Simulation summary

[HISS] ordered In0.5Ga0.5N in Amm2, orthorhombic: computed largest spacing between adjacent energy levels near the Fermi level = 2.172 eV, computed highest occupied to lowest unoccupied eigenvalue gap = 2.172 eV [observed: In0.5Ga0.5N (alloy, wurtzite, P63mc): band gap = 1.75 eV (film, 295 K, optical absorption)]
[HSE] Al2Ru in I4/mmm, tetragonal, Sb substituting for Al (Sb_Al), 1/32 substitution: computed largest spacing between adjacent energy levels near the Fermi level = 0.395 eV, computed highest occupied to lowest unoccupied eigenvalue gap = 0.000 eV [observed: undoped Al2Ru (Fddd): band gap = 0.3 eV (polycrystal, 95% dense, Arrhenius fit of resistivity above 500 K)]
[r²SCAN+SOC] Sc4SbTe3 in Cmmm, orthorhombic: DOS within ~0.4 eV of EF = 0.675 states/eV per atom
[r²SCAN] MgAs2O6 in P-31m, (11-20) surface, 9.6 Å film: ionization potential = 7.99 eV
[MACE-MPA-0 (machine-learned potential)] Ni4MnSi4Ge2 in C2, monoclinic: GH = 47.07 GPa, polycrystalline Young's modulus (Hill) = 126.0 GPa, max. Γ phonon freq. (computed cell) = 425.8 cm^-1, enthalpy of mixing ΔH_mix from the I-42m end members MnNi4Ge6 and MnNi4Si6 = 4.843 meV per atom, Poisson's ratio (Voigt–Reuss–Hill average) = 0.338, longitudinal sound velocity vl (polycrystalline) = 5.732 km/s
[r²SCAN] AlPt2Y3Mg3 in P-62m, hexagonal, (10-10) surface plane, film 6.4 angstroms in thickness: electron work function = 3.04 eV
[BLYP] ScIn4AlN6 in C2, neutral N vacancy (next to 1 Al and 3 In), 36-atom cell: computed largest spacing between adjacent energy levels near the Fermi level = 1.391 eV, computed highest occupied to lowest unoccupied eigenvalue gap = 0.000 eV
[GGA-PBEsol] Al2Ni3Co2 in C2/m, monoclinic: minimum interatomic distance = 2.331 Å
[HSE03] In3AsS3 in Cm, (010) surface, 4.0 Å film (remark: doubtful): electron affinity = 4.13 eV
[r²SCAN] ordered MoSe1.5Te0.5, As substituting for Se (As_Se) (site 2 of 3) in a sheet, 1/18 substitution: computed largest spacing between adjacent energy levels near the Fermi level = 1.351 eV, computed highest occupied to lowest unoccupied eigenvalue gap = 0.000 eV
[TASK] Sc2S2BrI in Pmm2, orthorhombic: direction-averaged hole mass mh (harmonic mean) = 0.554 mₑ
[HISS] SnPdLa in P-62m, hexagonal, (10-10) surface plane, film 19.7 angstroms in thickness (remark: doubtful: it includes the strain energy of another functional's geometry): surface energy γ = 1.14 J m⁻²
[GGA-PBEsol] BiSb7 in R3m, rhombohedral: transverse acoustic velocity vT in polycrystalline form = 1.866 km/s, Debye temperature ΘD from the average sound velocity = 197.2 K
[vdW-DF-C09] SnHf2 in I4/mmm, tetragonal, (001) surface plane, film 19.2 angstroms in thickness: DOS within ~0.2 eV of EF = 1.020 states/eV per atom
[HSE] Al2Ta2Hf in P4/mbm, tetragonal, (100) surface plane, film 10.7 angstroms in thickness: DOS within ~0.2 eV of EF = 0.594 states/eV per atom
[PET-MAD-S 1.6 (machine-learned potential)] RuMo3 in Pm-3n, cubic, Cu substituting for Ru (Cu_Ru), 1/8 substitution: substitution energy E_sub = 0.84 eV